Simulation summary

| Formula | Symmetry | System | Method | Remark | Result | measured |
|---|---|---|---|---|---|---|
| Zn₂SnSiP₄ | I4̄ | - | hybrid DFT (HSE06) | - | calculated electronic band gap 2.03 eV | - |
| CaCd₃O₄ | I4/mmm | - | r2SCAN+rVV10 | - | net spin moment 0.00 Bohr magnetons per atom | - |
| Hf₂PbB(101̄1) slab | P6₃/mmc | - | DFT (r2SCAN) | - | specific surface energy 1.88 J m-2 | - |
| CaTi2SnO6 | Amm2 | - | DFT (r2SCAN) | - | r2SCAN electronic dielectric constant 5.07 | - |
| Ca₄PtO₆(112̄0) slab | R3̄c | - | DFT (r2SCAN) | - | ionization energy 3.96 eV | - |
| Zr₃Co(010) slab | Cmcm | - | DFT (r2SCAN) | - | specific surface energy 1.49 J m-2 | - |
| Y5Rh2Bi | I4/mcm | - | r2SCAN+rVV10 | - | cell volume per atom 25.5 Å³/atom | - |
| Co₁₆Ru₄₇Cd | Cm | - | DFT (r2SCAN) | - | shear modulus 151 GPa; Young's modulus 384 GPa | - |
| inverse trirutile Cr2WO6 | P42/mnm | - | hybrid DFT (HSE06) | - | largest atom-resolved magnetic moment 2.43 μ_B; magnetic polarization J 0.00 T; energy change from FM to the most stable non-FM ordering -15 meV per magnetic atom | ordered moment 2.14 μB (for Cr, 4.2 K) |
| Hf₃InB₂ | P6₃/mmc | - | DFT (r2SCAN) | - | ρ_calc 10.75 g/cc; cohesive energy Ec 6.15 eV per atom; DOS at the Fermi level 0.456 per eV per atom | - |
| orthorhombic sodium tantalum oxide(120) slab | Pnma | - | DFT (r2SCAN) | - | specific surface energy 1.28 J m-2 | - |
| double perovskite tricalcium tungstate | - | - | r2SCAN+rVV10 | - | energy of the self-trapped electron level below the conduction band edge 1.41 eV; electron self-trapping energy 0.44 eV; small electron polaron binding energy on a metal or metalloid site 0.44 eV | - |
| CaTi₄Rh₅ | P4/mmm | - | DFT (r2SCAN) | - | enthalpy of formation -0.76 eV per atom | - |
| NbRh₂ | Cmmm | - | DFT (r2SCAN) | - | net spin moment 0.00 Bohr magnetons per atom | - |
| HfNiBi | F4̄3m | - | DFT (r2SCAN) | - | net spin moment 0.00 Bohr magnetons per atom | - |
| AuGeTe | Pca2₁ | - | r2SCAN+rVV10 | - | enthalpy of formation -0.03 eV per atom | - |
| Ti₃InC₄(111) slab | Pm3̄m | - | DFT (r2SCAN) | - | specific surface energy 1.06 J m-2 | - |
| Cu₂ZnSnSe₂S₂ | C2 | - | the study of doping limits (r2SCAN, against HSE06's band edges) | - | n-type Fermi-level pinning position below the conduction band edge 0.307 eV; p-type doping limit above the VBM 0.06 eV | - |
| CaPdSb(101) slab | Pnma | - | DFT (r2SCAN) | - | work function 3.11 eV | - |
| Mg₂GaSbN₄ | Pmn2₁ | - | derived from HSE06, and from the study of self-trapping (r2SCAN, with the carrier's self-interaction removed), with any spin-orbit correction | - | calculated bandgap with any SOC correction, minus the depth of the hole polaron level 2.11 eV | - |
| BaPt₅(0001) slab | P6/mmm | slab: large | DFT (r2SCAN) | - | E_ads of CO (r2SCAN) -2.49 eV | - |
| PbPtS | P2₁3 | - | hybrid DFT (HSE06) | - | calculated electronic band gap 0.40 eV | - |
| Ga₄SiO₈ | C2/m | start: r²SCAN | GW (G0W0 from r2SCAN) | - | calculated electronic band gap 5.65 eV | - |
| double perovskite Sr₂YSbO₆ | - | - | r2SCAN+U, at the ground state's structure | - | predicted Ce³⁺ 5d level position below the host CBM 0.04 eV | - |
| Heusler Fe₂TiAl(311) slab | - | - | DFT (r2SCAN) | - | work function 3.77 eV | - |
| TiCoPt | I4mm | - | DFT (r2SCAN) | - | incompressibility 188 GPa | - |
| HfMoBe₄ | F4̄3m | - | DFT (r2SCAN) | - | ρ_calc 7.44 g/cc; energy above the lowest-energy combination of other phases 82 meV/atom; cohesive energy Ec 4.73 eV per atom; DOS at the Fermi level 0.50 per eV per atom | - |
| Ga₂₆SnN₂₇ | Fm3̄m | - | r2SCANh | - | ρ_calc 7.50 g/cc; energy above the lowest-energy combination of other phases 496 meV/atom | - |
| half-Heusler LiMgP(110) slab | - | - | the study of adsorption in HSE06+D4 (starting from r2SCAN+rVV10's structures) | - | adsorption energy E_ads of CO calculated using HSE06 with the D4 dispersion correction -0.56 eV | - |
| antiperovskite Ca₃SnO | Pm3̄m | - | r2SCAN+rVV10 | with most of the surface rearranged | elongation of the equilibrium crystal shape 1; equilibrium crystal shape (ECS) flatness 1; Wulff area ratio A_{hkl}/A_total for the dominant form 52 %; Wulff-averaged surface energy 1.11 J m-2; formation energy at a particle size of 5 nm -1.657 eV per atom; sphericity of the equilibrium crystal shape 0.966 | - |
| SrY2O4 | Pnma | site: Sr | an estimate of Ce³⁺'s light (PBEsol ΔSCF and a learned potential's force constants) | - | Ce(III) luminescence Stokes shift (est.) 0.35 eV; estimated spectral width of each of the two luminescence bands of trivalent cerium at 300 K 235 meV | - |
| Ta₂GaC MAX phase(101̄0) slab | - | - | DFT (r2SCAN) | - | specific surface energy 2.05 J m-2 | - |